Computed values

We ran DFT (PBEsol) on V₂NbN₃ in P6̄2m and found that its V/N is 9.9 Å³ per atom.
Experiment gives ZrO2 (P42/nmc) a volume of 11.13 Å³/atom (diffraction). We ran DFT (PBEsol) on ZrO2 in P42/nmc and found that its V/N is 11.1 Å³ per atom.
When HfSnO₄ in Pmma is calculated with DFT (PBEsol), the V/N is 20.3 Å³ per atom.
We ran PET-OMAD-S (machine-learned potential) on SrCa₃Si₈ in C222 and found that its V/N is 20.5 Å³ per atom.
We ran MACE-MPA-0+D3(BJ) (machine-learned potential) on KNa₂TaNb₂O₉ in Pm and found that its V/N is 12.9 Å³ per atom.
When EuVSe₄ in I4₁/amd is calculated with SevenNet-0 (machine-learned potential), the V/N is 31.0 Å³ per atom.
When Ge₂STe in Cm is calculated with PET-OMAD-S (machine-learned potential), the V/N is 23.1 Å³ per atom.
As measured, VO2 (P42/mnm) has a volume of 9.77 Å³/atom (diffraction). When tetragonal rutile VO₂ is calculated with SevenNet-l3i5 (machine-learned potential) (remark: doubtful: it relaxed to a cell whose proportions differ from the given one's by over 8%), the V/N is 10.3 Å³ per atom.